1. C9H3BCl4F2N2 (P-1, No. 2): r2SCAN+D4 atomic volume 13.7 Å³/atom; vs experiment: volume = 13.74 Å³/atom (90 K, diffraction)
2. C3 N6 Sc1 Y1 (Cm, No. 8): vdW-DF-C09 atomic volume 11.6 Å³/atom
3. stibnite (Sb2S3): r2SCAN+D3(BJ) atomic volume 24.5 Å³/atom; vs experiment: volume = 24.36 Å³/atom (diffraction)
4. Cr1 Cu2 N1 Zn1 (P4/mmm, No. 123), biaxially strained by -3% in the (001) plane: GGA-PBEsol atomic volume 10.8 Å³/atom
5. Ag1 Mg3 Nb6 (Amm2, No. 38): HSEsol+SOC atomic volume 18.5 Å³/atom
6. LaHfNO2 (Pmma), at 7.5 GPa: r2SCAN+rVV10 atomic volume 13.4 Å³/atom
7. Co4 La1 Pb2 Y2 (C2/m, No. 12): r²SCAN atomic volume 21.4 Å³/atom
8. Br4 Cs2 Mn1 (I4/mmm, No. 139): MACE-MPA-0 (machine-learned potential) (remark: not the ground state) atomic volume 39.6 Å³/atom; vs experiment: Br4 Cs2 Mn1 (Pnma): volume = 38.27 Å³/atom (diffraction)
9. Cr1 P1 Ru1 (Pnma, No. 62), biaxially strained by +2.4% in the (001) plane: SevenNet-l3i5 (machine-learned potential) atomic volume 13.5 Å³/atom
10. LiNbIrIn (F-43m): PET-OMAD-S (machine-learned potential) atomic volume 15.6 Å³/atom
11. Cd4AsSe2I (Ama2): HSE atomic volume 31.4 Å³/atom
12. Au1 Na1 Se2 Te1 (C2/c, No. 15): r²SCAN atomic volume 27.9 Å³/atom
13. Sn1 Sr3 Te4 (Pmm2, No. 25), -1% [001] uniaxial strain: HSE atomic volume 36.4 Å³/atom
14. Hf1 Se6 Zr2 (P-3m1, No. 164): GGA-PBEsol atomic volume 22.6 Å³/atom
15. CuBeSe2 (I-42d), +1% uniaxial strain along [110]: r²SCAN atomic volume 18.8 Å³/atom
16. ZrMnPt2 (P4/mmm): SCAN+rVV10 atomic volume 15.5 Å³/atom
17. C4 Nb2 W1 Zr1 (C2/m, No. 12): HISS atomic volume 11.1 Å³/atom
18. Pd5 Ti3 (P4/mmm, No. 123), pressurized to 5 GPa: HSE atomic volume 14.9 Å³/atom
19. Bi2 Ga3 P1 (P4/mmm, No. 123): GGA-PBEsol atomic volume 21.7 Å³/atom
20. Cd1 Ge1 K2 Se4 (I-4, No. 82): PBEsol+D3 (remark: doubtful: it relaxed to a cell whose proportions differ from the given one's by over 8%) atomic volume 29.0 Å³/atom
21. Au2 In1 La1 O4 (C2/m, No. 12): SevenNet-l3i5 (machine-learned potential) atomic volume 17.7 Å³/atom
22. D022 NbNi3: r²SCAN atomic volume 12.1 Å³/atom; vs experiment: volume = 12.14 Å³/atom (diffraction)
23. O6 Sr1 Te1 Zr1 (P312, No. 149), pressurized to 6 GPa: HSE atomic volume 14.0 Å³/atom
24. La3Cu2Li4 (C2/m): GGA-PBEsol atomic volume 23.8 Å³/atom
25. Lu1 S4 Te2 Y3 (P-1, No. 2), ordering with P-1 symmetry, 36% of pairs unlike: GGA-PBEsol atomic volume 28.6 Å³/atom
26. W2Fe3As (P63/mmc): PET-OMat-S (machine-learned potential) atomic volume 12.6 Å³/atom
27. Ag2 Al1 (Pnma, No. 62): PET-OMat-S (machine-learned potential) atomic volume 16.9 Å³/atom
28. Mo1 O4 Zn2 (C2/c, No. 15), +2.4% [010] uniaxial strain: r²SCAN atomic volume 13.5 Å³/atom
29. As1 Ru1 Se1 (P2_1, No. 4): r2SCAN-L atomic volume 18.0 Å³/atom
30. Al3 Fe2 (I4/mmm, No. 139): MACE-MPA-0 (machine-learned potential) atomic volume 12.2 Å³/atom
31. ordered In0.75Ga0.25P0.75Sb0.25 (Amm2, No. 38): SOGGA11 atomic volume 26.9 Å³/atom
32. C26H10N4 (P-1, No. 2): r2SCAN+rVV10 atomic volume 10.7 Å³/atom; vs experiment: volume = 12.45 Å³/atom (100 K, diffraction)